{"compound": "Ir7Ni", "space_group": "C2/m", "method": "DFT (PBEsol)", "a [angstrom]": 9.318, "cell length b [angstrom]": 5.376, "unit-cell parameter c [angstrom]": 4.646, "volumetric mass density [g/cc]": 21.26, "average nearest-neighbor distance [angstrom]": 2.673, "∠(a, c) of the conventional cell [deg]": 109.5}
{"compound": "LaB6", "space_group": "Pm-3m", "method": "DFT (PBEsol)", "a [angstrom]": 4.131, "volumetric mass density [g/cc]": 4.798, "average nearest-neighbor distance [angstrom]": 1.848, "measured": "a = 4.153 Å (cubic, CsCl type), density 4.76 g/cm³ (cubic, 298 K)"}
{"compound": "Hf2Zr4Ni3Pt3Ge6", "space_group": "P-4m2", "method": "DFT (PBEsol)", "a [angstrom]": 4.209, "unit-cell parameter c [angstrom]": 18.08, "volumetric mass density [g/cc]": 9.948, "average nearest-neighbor distance [angstrom]": 2.575, "shortest Pt–X distance (X in the first shell) [angstrom]": 2.614, "longest center-to-vertex distance in the Pt coordination polyhedron [angstrom]": 2.639}
{"compound": "MgBe2As2", "space_group": "P-3m1", "method": "DFT (PBEsol)", "a [angstrom]": 3.767, "unit-cell parameter c [angstrom]": 6.397, "volumetric mass density [g/cc]": 4.059, "average nearest-neighbor distance [angstrom]": 2.382, "measured": "a = 3.781 Å (Guinier powder X-ray diffraction)"}
{"compound": "Ni3Zn2Al", "space_group": "P4/mmm", "system": "-2.4% uniaxial strain along [110]", "method": "DFT (PBE)", "a [angstrom]": 2.731, "unit-cell parameter c [angstrom]": 9.728, "volumetric mass density [g/cc]": 7.642, "average nearest-neighbor distance [angstrom]": 2.495, "shortest Al–X distance (X in the first shell) [angstrom]": 2.471, "longest center-to-vertex distance in the Al coordination polyhedron [angstrom]": 2.731}
{"compound": "ZnSbPO", "space_group": "P4/nmm", "system": "at 3 GPa", "method": "r2SCAN meta-GGA", "a [angstrom]": 3.805, "unit-cell parameter c [angstrom]": 8.590, "volumetric mass density [g/cc]": 6.251, "average nearest-neighbor distance [angstrom]": 2.337, "mean bond length between the P site and its 4 nearest neighbours [angstrom]": 2.428}
{"compound": "β-tellurium trioxide", "system": "at 15 GPa", "method": "DFT (PBE)", "a [angstrom]": 4.762, "unit-cell parameter c [angstrom]": 13.10, "volumetric mass density [g/cc]": 6.801, "average nearest-neighbor distance [angstrom]": 1.920, "shortest Te–X distance (X in the first shell) [angstrom]": 1.920, "longest center-to-vertex distance in the Te coordination polyhedron [angstrom]": 1.920, "measured": "TeO3 (R-3c) at ambient pressure: a = 4.896, c = 13.022 Å (diffraction), density 5.07 g/cm³"}
{"compound": "Cu6Al5", "space_group": "C2/c", "system": "+2% biaxial strain in the (001) plane", "method": "DFT (PBEsol)", "a [angstrom]": 10.71, "cell length b [angstrom]": 6.834, "unit-cell parameter c [angstrom]": 8.873, "volumetric mass density [g/cc]": 5.394, "average nearest-neighbor distance [angstrom]": 2.452, "shortest Cu–X distance (X in the first shell) [angstrom]": 2.431}
{"compound": "LaPd3B", "space_group": "Pm-3m", "method": "r2SCAN meta-GGA", "a [angstrom]": 4.392, "volumetric mass density [g/cc]": 9.191, "average nearest-neighbor distance [angstrom]": 2.378, "shortest Pd–X distance (X in the first shell) [angstrom]": 2.196, "longest center-to-vertex distance in the Pd coordination polyhedron [angstrom]": 2.196, "measured": "a = 4.229 Å (diffraction)"}
{"compound": "TaWCN", "space_group": "Pmm2", "system": "-1.5% uniaxial strain along [001]", "method": "DFT (PBE)", "a [angstrom]": 2.876, "cell length b [angstrom]": 2.969, "unit-cell parameter c [angstrom]": 5.022, "volumetric mass density [g/cc]": 15.13, "average nearest-neighbor distance [angstrom]": 2.196, "shortest Ta–X distance (X in the first shell) [angstrom]": 2.230}
{"compound": "CrNiHgZn", "space_group": "P4mm", "system": "at 8 GPa", "method": "DFT (PBEsol)", "a [angstrom]": 3.050, "unit-cell parameter c [angstrom]": 5.889, "volumetric mass density [g/cc]": 11.41, "average nearest-neighbor distance [angstrom]": 2.542, "mean bond length between the Ni site and its 9 nearest neighbours [angstrom]": 2.568}
{"compound": "GdPrNi7P4", "space_group": "Pmn21", "method": "PBE+U", "a [angstrom]": 3.751, "cell length b [angstrom]": 9.217, "unit-cell parameter c [angstrom]": 10.39}
{"compound": "MnFeCo3Ni3", "space_group": "P4mm", "system": "+3% uniaxial strain along [001]", "method": "DFT (PBEsol)", "a [angstrom]": 3.447, "unit-cell parameter c [angstrom]": 7.164, "volumetric mass density [g/cc]": 9.047, "average nearest-neighbor distance [angstrom]": 2.437, "shortest Mn–X distance (X in the first shell) [angstrom]": 2.437, "longest center-to-vertex distance in the Mn coordination polyhedron [angstrom]": 2.501}
{"compound": "Zn2MnAs2O9", "space_group": "I4cm", "method": "PBE+U", "a [angstrom]": 9.309, "unit-cell parameter c [angstrom]": 9.629}
{"compound": "InI3 (indium(III) iodide)", "system": "two-dimensional crystal", "method": "DFT (PBE)", "a [angstrom]": 7.456, "average nearest-neighbor distance [angstrom]": 2.962, "separation of the outermost nuclei along the surface normal [angstrom]": 3.439}
{"compound": "Mo3Re", "space_group": "P4/mmm", "method": "r2SCAN meta-GGA", "a [angstrom]": 4.441, "unit-cell parameter c [angstrom]": 3.136, "volumetric mass density [g/cc]": 12.73, "average nearest-neighbor distance [angstrom]": 2.718}
{"compound": "Ta3WC4", "space_group": "C2/c", "system": "+1.6% uniaxial strain along [100]", "method": "DFT-LDA", "a [angstrom]": 10.94, "cell length b [angstrom]": 6.219, "unit-cell parameter c [angstrom]": 5.364, "volumetric mass density [g/cc]": 14.97, "average nearest-neighbor distance [angstrom]": 2.187, "shortest Ta–X distance (X in the first shell) [angstrom]": 2.185}
{"compound": "NaCr8O13", "space_group": "R-3", "method": "PBE+U", "a [angstrom]": 7.815, "unit-cell parameter c [angstrom]": 13.94}
{"compound": "NiAuIn2", "space_group": "P2/m", "method": "DFT (PBEsol)", "a [angstrom]": 5.577, "cell length b [angstrom]": 4.487, "unit-cell parameter c [angstrom]": 9.271, "volumetric mass density [g/cc]": 10.42, "average nearest-neighbor distance [angstrom]": 2.657, "∠(a, c) of the conventional cell [deg]": 90.42}
{"compound": "SrNi4As6", "space_group": "C2/c", "method": "DFT (PBE)", "a [angstrom]": 8.382, "cell length b [angstrom]": 8.041, "unit-cell parameter c [angstrom]": 11.41, "∠(a, c) of the conventional cell [deg]": 91.50}
{"compound": "Cu2CdSn", "space_group": "P-6m2", "system": "-1.2% biaxial strain in the (11-20) plane", "method": "DFT (PBE)", "a [angstrom]": 4.184, "unit-cell parameter c [angstrom]": 4.943, "volumetric mass density [g/cc]": 7.822, "average nearest-neighbor distance [angstrom]": 2.596, "shortest Sn–X distance (X in the first shell) [angstrom]": 2.725, "longest center-to-vertex distance in the Sn coordination polyhedron [angstrom]": 2.731}
{"compound": "MgZn4O5", "space_group": "P3m1", "method": "DFT (PBEsol)", "a [angstrom]": 3.248, "unit-cell parameter c [angstrom]": 25.95, "volumetric mass density [g/cc]": 5.124, "average nearest-neighbor distance [angstrom]": 1.973, "shortest Mg–X distance (X in the first shell) [angstrom]": 1.961, "longest center-to-vertex distance in the Mg coordination polyhedron [angstrom]": 1.983}
{"compound": "NbPtS4", "space_group": "C2/m", "system": "at 1 GPa", "method": "PBE+D3(BJ)", "a [angstrom]": 12.23, "cell length b [angstrom]": 3.468, "unit-cell parameter c [angstrom]": 5.933, "volumetric mass density [g/cc]": 6.268, "average nearest-neighbor distance [angstrom]": 2.422}
{"compound": "CuGaS2 (copper gallium sulfide)", "space_group": "P3m1", "system": "-3% biaxial strain in the (0001) plane", "method": "DFT (PBE)", "a [angstrom]": 3.702, "unit-cell parameter c [angstrom]": 6.368, "volumetric mass density [g/cc]": 4.337, "average nearest-neighbor distance [angstrom]": 2.260, "shortest Cu–X distance (X in the first shell) [angstrom]": 2.260, "longest center-to-vertex distance in the Cu coordination polyhedron [angstrom]": 2.310, "measured": "unstrained CuGaS2 (chalcopyrite, I-42d): density 4.38 g/cm³ (298 K)"}
{"compound": "ZrBr4 (zirconium tetrabromide)", "space_group": "P2/c", "system": "+1.5% biaxial strain in the (001) plane", "method": "r2SCAN+D3(BJ)", "a [angstrom]": 6.802, "cell length b [angstrom]": 7.920, "unit-cell parameter c [angstrom]": 6.550, "volumetric mass density [g/cc]": 4.103, "average nearest-neighbor distance [angstrom]": 2.550, "shortest Br–X distance (X in the first shell) [angstrom]": 2.480, "measured": "unstrained ZrBr4 (phase not stated): density 3.98 g/cm³ (cubic)"}
{"compound": "TiW2NbO8", "space_group": "Pmmm", "system": "+2% uniaxial strain along [010]", "method": "r2SCAN meta-GGA", "a [angstrom]": 2.800, "cell length b [angstrom]": 6.993, "unit-cell parameter c [angstrom]": 6.931, "volumetric mass density [g/cc]": 7.788, "average nearest-neighbor distance [angstrom]": 1.994, "shortest W–X distance (X in the first shell) [angstrom]": 1.965}
{"compound": "mullite-type Bi2Al4O9", "system": "+1% uniaxial strain along [010]", "method": "DFT (PBE)", "a [angstrom]": 7.770, "cell length b [angstrom]": 8.324, "unit-cell parameter c [angstrom]": 5.756, "volumetric mass density [g/cc]": 5.975, "average nearest-neighbor distance [angstrom]": 1.872, "shortest Bi–X distance (X in the first shell) [angstrom]": 2.176, "measured": "Bi2Al4O9 (Pbam): a = 7.713, b = 8.114, c = 5.691 Å (diffraction, on the paper's own axes); unstrained Bi2Al4O9 (Pbam): density 6.12 g/cm³"}
{"compound": "TaNb2VO10", "space_group": "Pm", "system": "+1% uniaxial strain along [010]", "method": "r2SCAN meta-GGA", "a [angstrom]": 3.947, "cell length b [angstrom]": 3.808, "unit-cell parameter c [angstrom]": 12.61, "volumetric mass density [g/cc]": 5.062, "average nearest-neighbor distance [angstrom]": 1.827, "shortest V–X distance (X in the first shell) [angstrom]": 1.600}
{"compound": "AlBN2", "space_group": "Pmm2", "system": "at 1 GPa", "method": "r2SCAN+D3(BJ)", "a [angstrom]": 2.745, "cell length b [angstrom]": 6.626, "unit-cell parameter c [angstrom]": 9.922, "volumetric mass density [g/cc]": 2.422, "average nearest-neighbor distance [angstrom]": 1.541, "shortest N–X distance (X in the first shell) [angstrom]": 1.415}
{"compound": "ferroelectric lithium tantalate", "method": "DFT (PBEsol)", "a [angstrom]": 5.144, "unit-cell parameter c [angstrom]": 13.78, "volumetric mass density [g/cc]": 7.442, "average nearest-neighbor distance [angstrom]": 1.945, "minimum nearest-neighbour distance for Ta [angstrom]": 1.922, "measured": "a = 5.159, c = 13.745 Å (powder XRD), density 7.45 g/cm³ (3m, single crystal)"}
{"compound": "NbWTi2O8", "space_group": "Immm", "method": "DFT (PBEsol)", "a [angstrom]": 5.792, "cell length b [angstrom]": 6.617, "unit-cell parameter c [angstrom]": 6.810, "volumetric mass density [g/cc]": 6.369, "average nearest-neighbor distance [angstrom]": 1.970}
{"compound": "Hf2Au3Ga3", "space_group": "Amm2", "method": "DFT (PBEsol)", "a [angstrom]": 4.655, "cell length b [angstrom]": 5.964, "unit-cell parameter c [angstrom]": 9.999, "volumetric mass density [g/cc]": 13.84, "average nearest-neighbor distance [angstrom]": 2.819}